Calculated properties

GeSi13 (space group No. 8), -4.5% biaxial strain in the (001) plane, other dimensions held | PBE (remark: doubtful: the gap is so narrow that the bands may be crossed or inverted) | calculated lowest direct band-gap energy E_dir: 0.852 eV
ordered Cd0.2Mg0.8O (space group No. 119), +1.6% biaxial strain in the (001) plane, other dimensions held | B3LYP | calculated lowest direct band-gap energy E_dir: 3.675 eV
wurtzite InSb (space group P63mc) | PBE0 | calculated lowest direct band-gap energy E_dir: 1.218 eV; vs experiment: InSb (zincblende, F-43m): band gap = 0.17 eV (300 K)
MgSnSSe (space group No. 160), on the lattice of MgPbSSe | PBE (remark: doubtful: the cell isn't fully relaxed) | calculated lowest direct band-gap energy E_dir: 0.722 eV
GeSi2N4 (space group No. 11), +3% biaxial strain in the (001) plane, other dimensions held | HSE06@PBE | calculated lowest direct band-gap energy E_dir: 4.791 eV
cubic CsSnBr3 (space group Pm-3m) | GW (G0W0@LDA) | calculated lowest direct band-gap energy E_dir: 1.151 eV
YScGaN3 (space group No. 156), -3% biaxial strain in the (0001) plane, other dimensions held | PBEsol | calculated lowest direct band-gap energy E_dir: 1.609 eV
NaLaZr2O6 (space group No. 123) | r²SCAN0 | calculated lowest direct band-gap energy E_dir: 6.074 eV
ordered CdS0.5Se0.5 (space group No. 8) | HSE06@PBE | calculated lowest direct band-gap energy E_dir: 1.585 eV
HfPtS4 (space group P2/m), -1% biaxial strain in the (100) plane | HSE06 | calculated lowest direct band-gap energy E_dir: 1.791 eV
ZrTi2GeO8 (space group No. 3), +3% uniaxial strain along [010] | PBE | calculated lowest direct band-gap energy E_dir: 2.600 eV
YSc2AlN4 (space group No. 119) | PBE | calculated lowest direct band-gap energy E_dir: 0.450 eV
Pb4SnSe5 (space group No. 139), -1% biaxial strain in the (001) plane | PBE (remark: doubtful: the gap is so narrow that the bands may be crossed or inverted) | calculated lowest direct band-gap energy E_dir: 0.074 eV
ordered KCl0.5Br0.5 (space group No. 166), +1% biaxial strain in the (0001) plane, other dimensions held | r2SCAN | calculated lowest direct band-gap energy E_dir: 5.170 eV
In2Ga3YN6 (space group No. 156), +0.75% biaxial strain in the (0001) plane | HSE06@PBE | calculated lowest direct band-gap energy E_dir: 1.567 eV
titanium dioxide-B, +3% biaxial strain in the (001) plane | HSE03 | calculated lowest direct band-gap energy E_dir: 4.117 eV; vs experiment: unstrained TiO2 (anatase, I41/amd): smallest direct gap = 3.5 eV
W2Mo2SSe7 (space group No. 6) | HSE06 | calculated lowest direct band-gap energy E_dir: 1.589 eV
KScTi2O6 (space group No. 121) | HSE06 | calculated lowest direct band-gap energy E_dir: 3.499 eV
vacancy-ordered double perovskite cesium hexachlorotitanate, at 4.5 GPa | TASK | calculated lowest direct band-gap energy E_dir: 2.867 eV
CdBr2, sheet | HSE06 | calculated lowest direct band-gap energy E_dir: 4.211 eV
inverse perovskite Ca3PbO, +2% uniaxial strain along [110] | PBEsol0 | calculated lowest direct band-gap energy E_dir: 0.387 eV
ordered Mg0.5Zn0.5O (space group No. 187) | PBE | calculated lowest direct band-gap energy E_dir: 1.903 eV; vs experiment: Mg0.5Zn0.5O (alloy, P63mc): band gap = 4.5 eV (film)
cesium silver indium chloride double perovskite (space group No. 225) | HSE06 | calculated lowest direct band-gap energy E_dir: 2.418 eV
Sc2InN3 (space group No. 164) | r²SCAN+D3(BJ) | calculated lowest direct band-gap energy E_dir: 1.884 eV
PbTi2GeO6 (space group No. 99) | HSE06 | calculated lowest direct band-gap energy E_dir: 3.631 eV
ordered Ba0.75Sr0.25Te (space group No. 221) | PBE | calculated lowest direct band-gap energy E_dir: 1.570 eV
BaPbSn2O6 (space group No. 25), -1% biaxial strain in the (100) plane | PBE | calculated lowest direct band-gap energy E_dir: 1.486 eV
ordered WSe0.5Te1.5 (space group No. 156) | HSE06@PBE | calculated lowest direct band-gap energy E_dir: 1.305 eV
zincblende indium arsenide | r²SCAN+D4 (remark: doubtful: the gap is so narrow that the bands may be crossed or inverted) | calculated lowest direct band-gap energy E_dir: 0.137 eV; vs experiment: band gap = 0.35 eV (zincblende, 300 K)
strontium aluminum tantalate (space group No. 123), +2% biaxial strain in the (001) plane | RPBE | calculated lowest direct band-gap energy E_dir: 1.635 eV
cubic antiperovskite Ca3NP | GW (G0W0@PBE) | calculated lowest direct band-gap energy E_dir: 1.357 eV
zinc sulphate (space group No. 62) | HSE03 | calculated lowest direct band-gap energy E_dir: 5.632 eV